Formula, Symmetry, Case, Functional, Remark, Result, measured
NbS4, "P-1, #2", -, HSEsol, -, computed direct band gap 1.47 eV; density ρ 3.28 g/cm^3; decomposition energy ΔE_d (compound minus competing phases) 22 meV/atom, "NbS4 (amorphous): density = 3.38 g/cm³ (mechanochemically prepared powder, gas pycnometry)"
Bi4Pt3Pr3, "I-43d, #220", compare: mixture, LDA, 4f levels left out, LDA equilibrium volume 24.81 Å^3/atom; E_f (LDA) -0.875 eV atom⁻¹, -
Na3GdF6, P21/c, -, r2SCAN+rVV10, -, atomic volume 14.0 Å^3/atom, -
TlCuC2N2, "P2_1/c, #14", -, r²SCAN, -, density ρ 4.82 g/cm^3; decomposition energy ΔE_d (compound minus competing phases) 258 meV/atom; E_coh per atom 4.88 eV atom⁻¹, -
Mo2FeNaO8, "C2/m, #12", -, r2SCAN+U, -, atomic volume 14.5 Å^3/atom, -
CuScP2Se6, P-31c, -, r²SCAN, -, atomic volume 24.4 Å^3/atom, -
Ru3Hf3Ge2Sb, "P-62m, #189", -, r²SCAN, -, density ρ 11.94 g/cm^3; E_coh per atom 6.06 eV atom⁻¹; density of states at the Fermi energy 0.375 per eV per atom, -
RhTeCl, "Pmmn, #59", -, r2SCAN+rVV10, -, atomic volume 23.2 Å^3/atom, -
OsAlPb2O6, "Fm-3m, #225", -, r²SCAN, -, atomic volume 11.8 Å^3/atom, -
Cu2BeTiS4, P-42m, -, r2SCAN+rVV10, -, atomic volume 17.0 Å^3/atom, -
perovskite ZnGeO3, "Pnma, #62", -, r²SCAN, -, atomic volume 9.3 Å^3/atom, -
Ni3CuNa4O8, "C2/m, #12", -, r2SCAN+U, -, atomic volume 10.1 Å^3/atom, -
IrTaSi, "Pnma, #62", -, r²SCAN, -, atomic volume 14.7 Å^3/atom, volume = 14.64 Å³/atom (diffraction)
ThFeBr6, "P-1, #2", -, r2SCAN+U, -, magnetic moment per atom 0.00 μB per atom, -
MgBi2Se2S2, "R-3m, #166", -, HSE06+D3, -, computed direct band gap 1.18 eV; density ρ 6.65 g/cm^3, -
MnAgF4, "R-3, #148", -, PBE, -, density ρ 4.25 g/cm^3; decomposition energy ΔE_d (compound minus competing phases) 38 meV/atom; E_coh per atom 3.78 eV atom⁻¹, -
In5RuLa, "P4/mmm, #123", -, r²SCAN, -, magnetic moment per atom 0.00 μB per atom, -
Na3Mg2SbO6, C2/m, -, HSE06, -, computed direct band gap 5.28 eV, -
V2MnO4, "I4_1/a, #88", "u: 6.4, double counting: following, kelvin: 600", "PBEsol+DMFT at 600 K with U = 6.4 eV, paramagnetic", -, DMFT bandgap E_g in the PM phase 1.0 eV; largest dynamically screened local magnetic moment along a single axis in the paramagnetic phase (DMFT) 4.8 μB; maximum instantaneous local moment along a single axis (DMFT) 4.83 μB, -
rhombohedral MnNiLa2O6, "R-3, #148", -, HSE06, -, computed direct band gap 3.33 eV, -
CoFe5P2, "P1, #1", -, r²SCAN, -, magnetic moment per atom 1.61 μB per atom, -
Co16Mo6Si7, "Fm-3m, #225", -, r²SCAN, the magnetic order is undecided, magnetic moment per atom 0.58 μB per atom, -
Ti2MnRbO6, "Immm, #71", -, r²SCAN, -, heat of formation -2.81 eV atom⁻¹, -
CrSi2-type WAl2, P6222, -, PBE, -, computed energy gap 0.00 eV, -
Re2VLiO6, "R3, #146", -, r2SCAN+U, -, density ρ 8.48 g/cm^3, -
Sn3Sc4Li, "P-31m, #162", -, PBE, -, atomic volume 22.9 Å^3/atom, -
Al2In4Au2Pt, "P-3m1, #164", -, r²SCAN, -, atomic volume 21.4 Å^3/atom, -
LiMn2CuP2, P-4m2, -, r²SCAN, -, site magnetic moment (max.) 3.75 μB; magnetization 0.00 T; energy of the lowest non-ferromagnetic order relative to the ferromagnetic state -470 meV per magnetic atom, -
B13C2, "R-3m, #166", -, PBE, -, atomic volume 7.5 Å^3/atom, -
Y2Cu2O5, Pna21, -, r²SCAN, -, density ρ 5.42 g/cm^3; decomposition energy ΔE_d (compound minus competing phases) 30 meV/atom; E_coh per atom 5.81 eV atom⁻¹, -
LiMnSi2O6, C2/c, -, r2SCAN+U, -, magnetic moment per atom 0.00 μB per atom, -
La2ZrS5, C2/c, -, r²SCAN, the crystal is unstable, S release energy relative to solid S 1.65 eV per S atom, -